When In₂ZnZr₃ in P4/mmm, no. 123 is calculated with PET-MAD-S 1.6 (machine-learned potential) (remark: without LO-TO splitting), the highest phonon wavenumber at q = 0 (without LO–TO splitting) is 193 cm⁻¹. We ran DFT-r2SCAN on In₅N₂As₂Sb in R3m, no. 160 (uniaxial strain ε = -2% along [0001]) and found that its average volume per atom is 23.9 A^3/atom. We ran r2SCAN+rVV10 on TiSn₂Te₂Se₄ in C2/m, no. 12 (-3% (001) biaxial strain) and found that its average volume per atom is 27.0 A^3/atom. We ran vdW-DF3-opt2 on cubic barium disilicide (at 4.5 gigapascals) and found that its average volume per atom is 23.6 A^3/atom. When BaSi2 (P-3m1) at ambient pressure is measured, the volume is 25.20 Å³/atom (diffraction).